When NaSmP2S6 in P21/c is calculated with vdW-DF2, the energy of formation is -0.99 eV per atom.
As measured, CaMoO4 (I41/a) has a formation enthalpy of -1546 kJ/mol (tetragonal, 298 K). When powellite (CaMoO4) is calculated with PBE+D3, the energy of formation is -2.58 eV per atom.
When C15 ZrCr2 in Fd-3m is calculated with r²SCAN0, the energy of formation is 0.12 eV per atom.
Measurements on YN (Fm-3m) find a formation enthalpy of -71.5 kcal/mol (fcc, 298 K). We ran BLYP on B1 YN and found that its energy of formation is -1.74 eV per atom.
When BiCdO2Cl in P21/m is calculated with r²SCAN+rVV10, corrected for spin-orbit coupling, the energy of formation is -1.35 eV per atom.
When RbInS2 in C2/c is calculated with HSE06, the energy of formation is -1.08 eV per atom.
When MgGa2S4 in C2/c is calculated with PBE+D3, the energy of formation is -0.96 eV per atom.
When K2CuIn3Se6 in C2/c is calculated with MS2, the energy of formation is -0.75 eV per atom.
Experimentally, EuPO4 (P21/c) has a formation enthalpy of -1870 kJ/mol, or -3.231 eV/atom (powder, 298 K, oxide melt solution calorimetry). When monazite EuPO4 is calculated with BLYP, the energy of formation is -2.73 eV per atom.
Experiment gives Mg3Al2Si3O12 (Ia-3d) a formation enthalpy of -6286.5 kJ/mol (pyrope, 298 K). When pyrope (Mg3Al2Si3O12) is calculated with MS2, the energy of formation is -2.94 eV per atom.
In the lab, Ni2P (P-62m) shows a formation enthalpy of -44 kcal/mol (298 K). When hexagonal Ni2P is calculated with B3LYP, the energy of formation is -0.40 eV per atom.
We ran revPBE+D3 on LiCu3TiS4 in P-43m and found that its energy of formation is -0.78 eV per atom.
We ran B3LYP on orthorhombic LaInO3 in Pnma and found that its energy of formation is -2.71 eV per atom.
In the lab, NbF5 (C2/m) shows a formation enthalpy of -1813.8 kJ/mol (298 K). When NbF5 in C2/m is calculated with PBE+D3, the energy of formation is -3.07 eV per atom.
As measured, GaN (P63mc) has a formation enthalpy of -37.7 kcal/mol (N2 equilibrium pressure). When wurtzite GaN in P63mc is calculated with r2SCAN, the energy of formation is -0.65 eV per atom.
We ran HSEsol on Pd2ZrIn in Fm-3m and found that its energy of formation is -0.88 eV per atom.
Experimentally, Mg3Sb2 (P-3m1) has a formation enthalpy of -240 kJ/mol (298 K, thermochemical tables). When trigonal Mg3Sb2 is calculated with BEEF-vdW, the energy of formation is -0.35 eV per atom.
In the lab, La2Zr2O7 (Fd-3m) shows a formation enthalpy of -4102 kJ/mol (powder, 298 K, high-temperature oxide melt drop solution calorimetry). When La2Zr2O7 pyrochlore is calculated with r²SCAN+D3, the energy of formation is -3.83 eV per atom.
We ran revPBE on BaMgF4 in Cmc21 and found that its energy of formation is -3.58 eV per atom.
Measurements on Rb2O (Fm-3m) find a formation enthalpy of -78.9 kcal/mol (marked doubtful in source). We ran r2SCAN on antifluorite Rb2O and found that its energy of formation is -1.06 eV per atom.
We ran HSE06, corrected for spin-orbit coupling on Hg7InS6Cl5 in P-1 and found that its energy of formation is -0.57 eV per atom.
In experiments on Li2O (Fm-3m), the formation enthalpy is -598.73 kJ/mol (antifluorite, 298 K). We ran BEEF-vdW, with its ensemble's spread on alpha-Li2O and found that its energy of formation is -1.91 eV per atom.
When TiF3 (R-3c) is measured, the formation enthalpy is -343.1 kcal/mol (298 K). When rhombohedral TiF3 is calculated with vdW-DF2, the energy of formation is -3.64 eV per atom.
In experiments on CrSi (P213), the formation enthalpy is -53.3 kJ/mol (298 K, Knudsen effusion mass spectrometry). When FeSi-type CrSi is calculated with BEEF-vdW, with its ensemble's spread, the energy of formation is -0.26 eV per atom.
When skutterudite LaOs4Sb12 is calculated with SCAN, the energy of formation is -0.26 eV per atom.
When blue bronze K3Mo10O30 is calculated with r2SCAN, the energy of formation is -2.16 eV per atom.
When shandite-type Co3Sn2S2 is calculated with PBEsol, the energy of formation is -0.44 eV per atom.
When KAg2PS4 in I-42m is calculated with r²SCAN0, the energy of formation is -0.67 eV per atom.
When Nd10OSe14 in I41/acd is calculated with vdW-DF-cx, the energy of formation is -2.06 eV per atom.
As measured, Sr2MgSi2O7 (P-421m) has a formation enthalpy of -921.74 kcal/mol, or -3.3309 eV/atom (298 K). When Sr-åkermanite (Sr2MgSi2O7) in P-421m is calculated with HSE06, the energy of formation is -3.10 eV per atom.
In experiments on Mg3(PO4)2 (P21/c), the formation enthalpy is -3745.1 kJ/mol (powder, 298.15 K, weighted average of calorimetric and third-law values, calorimetry and equilibrium data). When farringtonite Mg3(PO4)2 in P21/c is calculated with vdW-DF3-opt2, the energy of formation is -2.77 eV per atom.
Experimentally, LiTaO3 (R3c) has a formation enthalpy of -1416 kJ/mol (rhombohedral, powder, 298 K, oxide melt solution calorimetry with thermochemical cycle). When ferroelectric LiTaO3 in R3c is calculated with r²SCAN, corrected for spin-orbit coupling, the energy of formation is -2.94 eV per atom.